DFT results

## 8H-ZnS (space group P63mc)
Stillinger-Weber (force field) results
V/N: 19.7 A^3/atom
experiment: volume 19.71 Å³/atom (8-layer polytype, diffraction)

## Zn3InScO6 (zinc indium scandium oxide) (space group #160)
DFT-LDA results
directionally averaged hole effective mass (harmonic mean): 1.531 mₑ

## In3GaSbBi3 (space group #25), +0.5% uniaxial strain along [100]
DFT (PBEsol) results
E(ε) − E(0): 0.119 meV/atom
stress along the uniaxial loading direction (positive for tension): 0.211 GPa

## Cd2Sc2InGaO8 (space group #12), -3% biaxial strain in the (010) plane, other dimensions held
HSEsol results
calculated direct band gap: 3.483 eV

## CaZn3O4 (space group R3m), -3.6% uniaxial strain along [11-20]
DFT (PBEsol) results
directionally averaged hole effective mass (harmonic mean): 1.081 mₑ
E(ε) − E(0): 4.166 meV/atom
stress along the uniaxial loading direction (positive for tension): -2.840 GPa

## Fe-Co compound FeCo2 (space group #139)
EAM (force field) results
wavenumber of the lowest-lying optical phonon at the Brillouin zone centre (negative if imaginary): 177.5 cm-1

## ordered InAs0.75Sb0.25 (space group #38)
PET-MAD-S 1.6+D3(BJ) (machine-learned potential) results
formation energy: -0.31 eV per atom

## Ti3NiSi4 (titanium nickel silicide) (space group #6), +2.25% biaxial strain in the (001) plane
DFT (PBEsol) results
calculated electronic band gap: 0.00 eV

## KLaSn2S6 (potassium lanthanum tin sulfide) (space group #123)
DFT (PBEsol) results
formation energy: -0.89 eV per atom

## Sb6SSe2Te6, two-dimensional (2D) nanosheet
DFT (r2SCAN) results
remark: doubtful
electron affinity: 4.16 eV

## ScZnInO4 (scandium zinc indium oxide) (space group #160), +2% biaxial strain in the (0001) plane
DFT (PBE) results
V/N: 13.4 A^3/atom

## ZrSnS4 (zirconium tin sulfide) (space group #164)
PET-OMat-S+D3(BJ) (machine-learned potential) results
V/N: 22.2 A^3/atom

## Fe-Co-Pd compound Fe8Co5Pd3 (space group #35), +3% biaxial strain in the (001) plane
PET-OMat-S (machine-learned potential) results
V/N: 12.9 A^3/atom

## ZrWC2 (zirconium tungsten carbide) (space group #187), -1.2% uniaxial strain along [1-100]
optB88-vdW results
average DOS within approximately ±0.2 eV of the Fermi level: 0.625 states/eV per atom
mean Fermi velocity ⟨vF⟩: 3.136 10⁵ m/s

## YLuSi2O7 (space group C2)
SevenNet-0 (machine-learned potential) results
bulk modulus B0: 142 GPa

## Pb2SnS2Se (space group #44), -1.5% biaxial strain in the (001) plane
MACE-MPA-0 (machine-learned potential) results
V/N: 27.3 A^3/atom

## K3NaCr2O8 (space group P-3m1), +3% uniaxial strain along [0001]
hybrid DFT (HSE06) results
calculated direct band gap: 4.399 eV

## GeO, sheet
DFT-LDA results
calculated electronic band gap: 2.01 eV

## BaSr2O3 (barium strontium oxide) (space group #164), -3% uniaxial strain along [0001]
DFT (r2SCAN) results
E(ε) − E(0): 6.394 meV/atom
stress along the uniaxial loading direction (positive for tension): -3.447 GPa

## ordered W0.5Mo0.5O3 (space group #63), -3% biaxial strain in the (001) plane
SevenNet-l3i5 (machine-learned potential) results
E(ε) − E(0): 31.70 meV/atom
average of the two in-plane principal stresses (tension taken as positive): -12.61 GPa

## ordered Sn0.5Si0.5O2 (space group #51)
HSE06@PBE results
calculated direct band gap: 4.244 eV

## Ag2TaNbO6 (silver tantalum niobium oxide) (space group #146), +3% biaxial strain in the (0001) plane
DFT (PBEsol) results
calculated electronic band gap: 1.92 eV

## ZnSn3O4 (zinc tin oxide), two-dimensional (2D) nanosheet, on the lattice of CdSn3O4
DFT (PBE) results
remark: doubtful
electron affinity: 2.69 eV

## Hg6Se5Te (space group #156), on the lattice of Cd6Se5Te
DFT (PBE) results
bulk modulus B0: 47 GPa

## TiO2 (titanium oxide) (space group #29), at 6 GPa
DFT (PBE) results
V/N: 10.2 A^3/atom
experiment: TiO2 (P42/mnm) at ambient pressure: volume 10.39 Å³/atom (diffraction)

## HfZrW2O8 (hafnium zirconium tungsten oxide) (space group #21)
DFT (PBEsol) results
calculated electronic band gap: 0.00 eV

## ordered HgS0.2Te0.8 (space group #139)
AM05 results
Debye temperature from elastic wave velocities: 182.3 K

## HfNb3O8 (hafnium niobium oxide) (space group #47)
SevenNet-l3i5 (machine-learned potential) results
wavenumber of the lowest-lying optical phonon at the Brillouin zone centre (negative if imaginary): 44.00 cm-1

## KY2AgO4 (space group C2/m), -1.6% biaxial strain in the (010) plane
HSE06@PBE results
calculated direct band gap: 4.223 eV

## ZrS2 (space group P21/c), +1.6% biaxial strain in the (010) plane, other dimensions held
PBE0@PBE results
calculated electronic band gap: 2.38 eV
experiment: unstrained ZrS2 (phase not stated): band gap 1.68 eV (single crystal, 298 K, indirect, E perpendicular to c, optical transmission)

## ZrN (zirconium nitride) (space group #194), +1.6% biaxial strain in the (0001) plane
PET-OMAD-S (machine-learned potential) results
remark: without LO-TO splitting
highest Γ-point phonon frequency: 631 cm-1

## rhombohedral BiAlO3, at 2.5 GPa, started as P1
DFT (PBE) results
ΔH relative to R3c: 0.000 meV/atom